First-principles data

hafnium indium carbide Hf3InC (Pm-3m)
functional: r2SCAN+rVV10
density ρ: 12.18 g/cm³
decomposition energy ΔEd (compound minus competing phases): 107 meV per atom
E_coh: 6.68 eV per atom
electronic density of states at the Fermi level N(EF): 0.40 per eV per atom

ruthenium rhodium silicide RuRh2Si4 (I41/a)
functional: r2SCAN
shear elastic modulus: 117 GPa
E: 295 GPa

nickel aluminum germanide Ni2Al3Ge (Pnma)
functional: r2SCAN, for the best-conducting or the mean polarisation
remark: above a zero of ε1 at 2.16 eV that is too damped to count
lowest plasmon resonance energy (max-conductivity or avg. polarization): 17.16 eV

Th3As2Se (Immm), spin-orbit: if heavy
functional: the bands' velocities (r2SCAN, with PBEsol's spin-orbit correction)
ħω_p (r2SCAN, incl. any SOC correction): 5.28 eV

barium cadmium tantalum oxide Ba2CdTaO6 (Fm-3m), (110) slab
functional: r2SCAN+D3
γ_surf: 1.10 J/m2

nickel platinum oxide NiPtO3 (P21/c)
functional: r2SCAN+U
phonon mean free path at 50% cumulative lattice thermal conductivity at room temperature (BTE, r2SCAN+U): 97.7 nm
four-phonon contribution to the total scattering rate of heat-carrying phonons at room temperature (BTE, r2SCAN+U): 3.0 %

Zr2MoN2 (I4/mmm)
functional: PBEsol
shear elastic modulus: 124 GPa
E: 318 GPa

Pb2CoMnO6 (R3)
functional: r2SCAN+U
average volume per atom: 12.1 Å³ per atom

Sn5PoTe4 (I4mm)
functional: HSE06
remark: without spin-orbit coupling
calculated band gap: 0.39 eV

orthorhombic InAgS2, (110) slab
functional: r2SCAN
γ_surf: 0.43 J/m2

potassium palladium fluoride KPdF5 (P212121), (100) slab
functional: r2SCAN
E_vac − E_VBM: 7.94 eV

Al3Zn2MgSb3Te3 (P21)
functional: r2SCANh
ΔEf: -0.52 eV per atom

niobium oxide NbO2 (P21/c), temperature: 300
functional: r2SCAN
max. principal κL (300 K, BTE, r2SCAN): 11.18 W/(m K)
isotopically pure average lattice thermal conductivity at room temperature (r2SCAN, BTE): 9.19 W/(m K)
Γ_4ph/Γ_total of heat-carrying phonons at room temperature (r2SCAN, BTE): 3.4 %
r2SCAN BTE mean free path Λ50 at 50% thermal conductivity accumulation at room temperature: 26.4 nm
κL along a at room temperature (BTE, r2SCAN): 11.17 W/(m K)
b-axis lattice thermal conductivity at room temperature from the Boltzmann transport equation with r2SCAN: 7.94 W/(m K)
observed: NbO2 (I41/a): thermal conductivity = 3 W/(m K) (film, 68 nm, in the basal plane, 295 K, time-domain thermoreflectance)

ScTi2B4C (P63/mmc)
functional: r2SCAN
average volume per atom: 9.5 Å³ per atom

ScAsTe3 (Pnma), (103) slab
functional: r2SCAN+rVV10
γ_surf: 0.25 J/m2

tin selenide SnSe (Pmn21)
functional: r2SCAN
average volume per atom: 29.6 Å³ per atom
observed: SnSe (Fm-3m): volume = 27.27 Å³/atom (diffraction)

Hf2Ni intermetallic (I4/mcm), (321) slab, spin-unpolarized
functional: r2SCAN
γ_surf: 2.16 J/m2

Ge2Te3 (P-3m1), spin-orbit: if heavy
functional: the Boltzmann equation for a metal (on r2SCAN's electron-phonon coupling, with PBEsol's spin-orbit correction)
intrinsic (phonon-limited) resistivity ρe-ph at room temperature (r²SCAN plus SOC correction, if any): 50.62 μΩ cm
electron-phonon resistivity at room temperature along the direction of highest conductivity: 43.90 μΩ cm
electrical resistivity anisotropy ratio (max/min): 1.66
electron MFP at room temperature (r²SCAN, incl. SOC correction if any): 3.9 nm
electron transport relaxation time τtr at room temperature (Drude model, r2SCAN, incl. any SOC correction): 5.3 fs
electrical resistivity of a square nanowire 8 nm wide at room temperature (r2SCAN, with any SOC correction): 59.7 μΩ cm

lanthanum beryllium titanium sulfide La3BeTiS7 (P63)
functional: HSE06
calculated band gap: 1.63 eV

PoO4Se (Pmc21)
functional: HSE06, on the structure from r2SCAN+rVV10
HSE06 electronic dielectric constant: 4.68

BiSnPt2HfLu (P-4m2)
functional: r2SCAN
magnetic moment per atom: 0.00 μB/atom

LiNiCrP2O8 (Pmma)
functional: r2SCAN+U
largest site-resolved magnetic moment: 2.38 Bohr magnetons
volume magnetization μ0M: 0.00 T
energy change from FM to the most stable non-FM ordering: -3 meV per magnetic atom

cubic AlN (F-43m)
functional: r2SCAN+rVV10
shear elastic modulus: 132 GPa
E: 327 GPa
observed: AlN (P63mc): shear modulus = 127 GPa (ceramic), Young's modulus = 345 GPa (298 K)

ordered Mg0.25Zn0.75Se (I-42m)
functional: r2SCAN, without spin-orbit coupling, over all directions
average electron effective mass: 0.16 m0

ordered CdSe0.5S0.5 (P3m1)
functional: r2SCAN
density ρ: 5.15 g/cm³
decomposition energy ΔEd (compound minus competing phases): 8 meV per atom
E_coh: 2.69 eV per atom

thorium tin oxide Th10Sn3O26 (P2/c)
functional: HSE06
magnetic moment per atom: 0.00 μB/atom

vanadium phosphide V4P7 (P-4m2)
functional: r2SCAN
average volume per atom: 13.6 Å³ per atom

Co2Pd3 intermetallic (R-3m)
functional: r2SCAN
K0: 176 GPa

CuAlSi2P4 (I-4), temperature: 300, grain: 20
functional: r2SCAN
lattice thermal conductivity κL in the c direction at room temperature from the phonon BTE with the r2SCAN functional: 29.58 W/(m K)

palladium vanadium selenide PdV2Se6 (C2/m)
functional: r2SCAN with the coupling to phonons
electronic heat capacity coefficient calculated with r2SCAN, after any correction for spin-orbit interaction: 9.46 mJ/(mol K²)

AlZnCdHgCuTe5 (P1)
functional: r2SCAN+rVV10
shear elastic modulus: 20 GPa
E: 53 GPa

MoNbCN (Pmm2)
functional: PBEsol
density ρ: 8.56 g/cm³
decomposition energy ΔEd (compound minus competing phases): 38 meV per atom
electronic density of states at the Fermi level N(EF): 0.15 per eV per atom